Computed values

compound, space group, case, method, calculated band gap [eV], experiment
PbBrI, #160, -1.2% biaxial strain in the (0001) plane, GLLB-SC, 4.10, -
In2GaP3, #44, -0.75% uniaxial strain along [100], HSE06@PBE, 1.77, -
ordered Sn0.25Ge0.75O2, #12, "+1% biaxial strain in the (001) plane, other dimensions held", DFT-r2SCAN, 1.22, -
CuF2, -, 2D slab, HSEsol, 4.55, -
Mo2PtCo, #156, -, DFT-PBEsol, 0.00, -
Bi3AsO7, #2, +1% biaxial strain in the (001) plane, PBE0@PBE, 3.95, -
ordered Ga0.5Al0.5N, #6, +1.5% biaxial strain in the (100) plane, PW91, 1.69, -
antiperovskite Sc3InN, -, "+1% biaxial strain in the (001) plane, other dimensions held", MS2, 0.00, -
NiCo5Pd2, #156, +3% biaxial strain in the (0001) plane, DFT-PBE, 0.00, -
Mg2ZnO3, #164, +1% biaxial strain in the (0001) plane, PBE0@PBE, 4.73, -
Ba2PbSnO6, #225, at 6 GPa, DFT-r2SCAN, 0.52, -
ordered InP0.25As0.5Sb0.25, #38, -, DFT-r2SCAN, 0.00, -
ordered Cd0.25Zn0.75S, #156, -, DFT (LDA), 1.75, "Cd0.25Zn0.75S (alloy, P63mc): band gap = 3.2 eV (film, optical absorption)"
CaCuOSe, Pmmm, -, DFT-PBEsol, 0.00, -
WMoS3Se, P3m1, -, DFT-HSE06, 0.87, -
ordered In0.5Ga0.5P0.5As0.5, #160, -2% biaxial strain in the (0001) plane, HSE06@PBE, 0.90, -
AlInN2, R-3m, +0.75% uniaxial strain along [0001], HSE06@PBE, 3.21, "Al0.5In0.5N (alloy, wurtzite, P63mc): optical gap = 2.56 eV (film, sputtered on sapphire, degenerate n-type 10^20-10^21 cm-3, Burstein-Moss shifted)"
ordered Cd0.2Zn0.8Se, #160, -, LAK, 1.90, "Cd0.2Zn0.8Se (alloy, zincblende, F-43m): band gap = 2.37 eV (film, 300 K, spectroscopic ellipsometry)"
Cd3TeS2, #36, -, HSE06@PBE, 1.77, -
Sr2HfGeO6, #225, -, B3LYP, 6.79, -
alpha-LiAlO2, -, "+2.4% biaxial strain in the (0001) plane, other dimensions held", DFT-HSE06, 7.58, -
AlVC2, #156, +2% biaxial strain in the (0001) plane, DFT-PBEsol, 0.00, -
Ge3Si, P3m1, -, DFT-PBEsol, 0.19, -
cubic perovskite CsCaF3, Pm-3m, -, TASK, 10.68, -